First-principles data

Task: estimate the DFT (PBE) result for B1 Li1 Zn3 (P6/mmm) (under an applied pressure of 9 GPa).
Answer: cell volume per atom 12.5 Å³/atom

Q: What does DFT (PBEsol) give for SrPbTi2O6 (Pmm2) (-2.25% biaxial strain in the (010) plane)?
A: The maximum distance from Sr to its first-shell neighbors is 2.856 Å and the strain perpendicular to the (010) plane is 1.524 %.

Task: estimate the GW (G0W0 from PBE) result for LiI (P63mc) (-2.25% biaxial strain in the (0001) plane, other dimensions held).
Answer: theoretical band gap 6.47 eV
Experimentally, LiI (P63mc) has an optical gap of 6.12 eV (film, exciton spectrum).

Task: estimate the DFT (PBEsol) result for a 2D form of ordered PbS0.5Se0.5 (remark: doubtful).
Answer: CBM effective mass 0.13 m0

Q: What does PET-OMat-S+D3(BJ) (machine-learned potential) give for ordered ZnSn0.5Ge0.5N2 (Pc) (remark: without LO-TO splitting)?
A: The top zone-centre optical mode is 703 cm^-1.

Q: What does DFT (PBEsol) give for 4H-SiC (P63mc) (started as P63mc (form 1))?
A: The theoretical band gap is 2.11 eV.
Experimentally, it has a band gap of 3.26 eV (4H, below 5 K).

Q: What does DFT-LDA give for a 2D form of Hg1 Pb1 Se2?
A: The CBM effective mass is 0.06 m0.

Q: What does DFT (r2SCAN) give for Cl1 In2 P1 (P-6m2)?
A: The CBM effective mass is 0.88 m0.

Q: What does RPBE give for B1 C2 Pt2 (I4/mmm)?
A: The theoretical band gap is 0.00 eV.

Task: estimate the PET-OMat-S (machine-learned potential) result for RuRhCo2 (Cmmm) (-0.8% biaxial strain in the (001) plane).
Answer: strain energy per atom 2.012 meV/atom and half-trace of the in-plane stress tensor (compression negative) -3.339 GPa

Q: What does DFT (PBEsol) give for Hf1 Mg1 O5 Ti1 (Amm2) (uniaxial [001] strain of -1.2%)?
A: The theoretical smallest direct gap is 3.200 eV.

Task: estimate the PET-OMAD-S (machine-learned potential) result for Al3 In3 P1 Sb5 (Pm) (remark: without LO-TO splitting).
Answer: top zone-centre optical mode 385 cm^-1